[HSE06 hybrid DFT] argutite (GeO2), temperature: 300: lattice thermal conductivity in its best direction at 300 K by the Boltzmann equation in HSE06 = 62.85 W/(m K), mean lattice thermal conductivity with one isotope of each element at 300 K by the Boltzmann equation in HSE06 = 48.94 W/(m K), share of the heat-carrying phonons' scattering that is by four-phonon collisions at 300 K by the Boltzmann equation in HSE06 = 2.5 %, free path beyond which half of the heat is carried at 300 K by the Boltzmann equation in HSE06 = 63.0 nm, lattice thermal conductivity along a at 300 K by the Boltzmann equation in HSE06 = 38.28 W/(m K), lattice thermal conductivity along b at 300 K by the Boltzmann equation in HSE06 = 38.28 W/(m K) [experiment: GeO2 (P42/mnm): thermal conductivity 52.9 W/(m K) (film, 1100 nm, along c, 300 K, time-domain thermoreflectance)]
[r2SCAN+D4] triclinic H8SiBC4N in P-1: formation energy = 0.03 eV/atom